| crystal | space group | case | method | remark | result | experimental value |
|---|---|---|---|---|---|---|
| Ge3C | P3m1 | - | SCAN | - | density of states within about 0.2 eV of the Fermi energy 0.149 states/eV per atom | - |
| Mg2LaAs2 | P-3m1 | - | r2SCAN | - | density of states within about 0.2 eV of the Fermi energy 0.359 states/eV per atom; VRH shear modulus G 41.77 GPa; modulus of elasticity (Hill average) 103.7 GPa; c11 116.4 GPa; c12 41.19 GPa; c13 43.13 GPa | - |
| ordered YHf0.5Ti1.5Ir2 | C222, orthorhombic | uniaxial ε_[100] = +1.6%, ε⊥ = 0 | r2SCAN | - | density of states within about 0.2 eV of the Fermi energy 0.954 states/eV per atom; E_strained − E_unstrained 3.270 meV per atom; uniaxial tensile stress (negative in compression) 3.308 GPa | - |
| CuGaSn | F-43m | on the lattice of NiGaSn | MS-B86bl | - | density of states within about 0.2 eV of the Fermi energy 0.311 states/eV per atom; Fermi velocity averaged over the Fermi surface 11.61 10⁵ m/s | - |
| LiCu3 | Pm-3m, cubic | [110], [001] shear strain component = +3.6% | WC | doubtful | density of states within about 0.2 eV of the Fermi energy 0.342 states/eV per atom; Fermi velocity averaged over the Fermi surface 7.281 10⁵ m/s | - |
| MgPd5 | Cmmm, orthorhombic | - | LDA | - | density of states within about 0.2 eV of the Fermi energy 1.005 states/eV per atom | - |
| HfZrIn | I4mm, tetragonal | - | PBEsol | - | density of states within about 0.2 eV of the Fermi energy 0.957 states/eV per atom; Fermi velocity averaged over the Fermi surface 3.765 10⁵ m/s; VRH shear modulus G 43.18 GPa; modulus of elasticity (Hill average) 113.5 GPa; c11 200.7 GPa; c12 30.12 GPa | - |
| Ag3TiAl4 | P4/mmm, tetragonal | - | r2SCAN+rVV10 | - | density of states within about 0.2 eV of the Fermi energy 0.393 states/eV per atom | - |
| RhZr | Pm-3m | - | r2SCAN+SOC | - | density of states within about 0.2 eV of the Fermi energy 0.899 states/eV per atom | - |
| NbRu | Cmmm, orthorhombic | - | r2SCAN | - | density of states within about 0.2 eV of the Fermi energy 0.969 states/eV per atom; Fermi velocity averaged over the Fermi surface 4.289 10⁵ m/s; directionally averaged bare plasma frequency 6.101 eV; direction-averaged resistivity scaling figure of merit (ρ0λ) 6.765 10⁻¹⁶ Ω m² | - |
| MoNAs | C2/m | - | r2SCAN | - | density of states within about 0.2 eV of the Fermi energy 0.412 states/eV per atom | - |
| VRu3 | Pm-3m, cubic | - | LDA | - | density of states within about 0.2 eV of the Fermi energy 1.110 states/eV per atom; Fermi velocity averaged over the Fermi surface 4.487 10⁵ m/s | - |
| CaMgAu2 | P4/mmm, tetragonal | - | vdW-DF | - | density of states within about 0.2 eV of the Fermi energy 0.413 states/eV per atom; Fermi velocity averaged over the Fermi surface 8.165 10⁵ m/s | - |
| Ba2AuCu | Fm-3m | on the lattice of Ca2AuCu | PBEsol | - | density of states within about 0.2 eV of the Fermi energy 0.749 states/eV per atom; Fermi velocity averaged over the Fermi surface 5.287 10⁵ m/s; directionally averaged bare plasma frequency 6.242 eV; direction-averaged resistivity scaling figure of merit (ρ0λ) 8.922 10⁻¹⁶ Ω m² | - |
| CaAg5In | I-4m2, tetragonal | - | PBEsol | - | density of states within about 0.2 eV of the Fermi energy 0.371 states/eV per atom | - |
| Ti4ZnCoN2 | Amm2, orthorhombic | -2.4% (010) biaxial strain | HSE06 | - | density of states within about 0.2 eV of the Fermi energy 0.400 states/eV per atom; E_strained − E_unstrained 20.09 meV per atom; direction-averaged in-plane stress σip (positive for tension) -11.86 GPa | - |
| VGeP | P4/nmm, tetragonal | at the lattice parameters of TaGeP | PBEsol | - | density of states within about 0.2 eV of the Fermi energy 0.366 states/eV per atom | - |
| Sc2MnAuC | P4/mmm, tetragonal | under 6 GPa | AM05 | not the ground state | density of states within about 0.2 eV of the Fermi energy 0.781 states/eV per atom; near-EF spin polarization -30.89 %; largest local spin magnetic moment μ_spin 2.278 μ_B | - |
| TiPd2Cu | I4/mmm, tetragonal | at the lattice parameters of HfPd2Cu | HISS+SOC | - | density of states within about 0.2 eV of the Fermi energy 0.420 states/eV per atom; Fermi velocity averaged over the Fermi surface 4.822 10⁵ m/s | - |
| Zr4CuAg | P4/mmm, tetragonal | at the lattice parameters of Zr4AuAg | LAK | - | density of states within about 0.2 eV of the Fermi energy 0.575 states/eV per atom | - |
| HfZrCo2Zn | Imm2 | +1.5% uniaxial strain along [010] | LDA | - | density of states within about 0.2 eV of the Fermi energy 0.902 states/eV per atom | - |
| YNi4Si | Cmmm, orthorhombic | - | LDA | - | density of states within about 0.2 eV of the Fermi energy 0.584 states/eV per atom | - |
| Rb2ZnF6 | Fm-3m | on the lattice of Rb2HgF6 | vdW-DF-cx | doubtful: a missing or small moment may come from starting with too little spin, or none | density of states within about 0.2 eV of the Fermi energy 1.552 states/eV per atom | - |
| Heusler Co2MnGa | - | +3% strain applied along the [111] axis | r2SCAN | - | density of states within about 0.2 eV of the Fermi energy 0.747 states/eV per atom; Fermi velocity averaged over the Fermi surface 2.267 10⁵ m/s; near-EF spin polarization 3.75 %; largest local spin magnetic moment μ_spin 3.058 μ_B; E_strained − E_unstrained 10.87 meV per atom; uniaxial tensile stress (negative in compression) 9.452 GPa | unstrained Co2MnGa (L21, Fm-3m): ordered moment = 3 μB (for Mn) |
| Co4N | Pm-3m | +1.5% biaxial strain in the (111) plane | AM05 | - | density of states within about 0.2 eV of the Fermi energy 1.364 states/eV per atom; near-EF spin polarization -78.67 %; largest local spin magnetic moment μ_spin 1.901 μ_B; E_strained − E_unstrained 4.928 meV per atom; direction-averaged in-plane stress σip (positive for tension) 5.324 GPa | Co4N (Pm-3m): ordered moment = 1.48 μB (film, for Co, 300 K, XMCD) |
| Mg4PtCu | I422, tetragonal | - | r2SCAN+SOC | doubtful | density of states within about 0.2 eV of the Fermi energy 0.411 states/eV per atom | - |
| Fe5Pt | Cmmm, orthorhombic | - | LDA | - | density of states within about 0.2 eV of the Fermi energy 0.804 states/eV per atom; near-EF spin polarization -32.04 %; largest local spin magnetic moment μ_spin 2.644 μ_B | - |
| Cu2PS4 | I-42m, tetragonal | +1.2% (001) biaxial strain | r2SCAN+D3(BJ)-ATM | - | density of states within about 0.2 eV of the Fermi energy 0.927 states/eV per atom; E_strained − E_unstrained 0.294 meV per atom; direction-averaged in-plane stress σip (positive for tension) 0.145 GPa | - |
| LaAu3Ge | Cm | - | r2SCAN | - | density of states within about 0.2 eV of the Fermi energy 0.408 states/eV per atom | - |
| Ga2AlBSb4 | P3m1, trigonal | (0001)-plane biaxial strain: +2%, cell clamped out of plane | r2SCAN | - | density of states within about 0.2 eV of the Fermi energy 0.038 states/eV per atom; E_strained − E_unstrained 9.068 meV per atom; direction-averaged in-plane stress σip (positive for tension) 2.650 GPa | - |
| CaAlF6 | Fm-3m, cubic | +1.5% strain applied along the [111] axis | r2SCAN | - | density of states within about 0.2 eV of the Fermi energy 1.402 states/eV per atom; E_strained − E_unstrained 0.228 meV per atom; uniaxial tensile stress (negative in compression) 0.300 GPa | - |
| CoNiGe4 | R-3m | at 2.5 GPa | LDA | - | density of states within about 0.2 eV of the Fermi energy 0.301 states/eV per atom | - |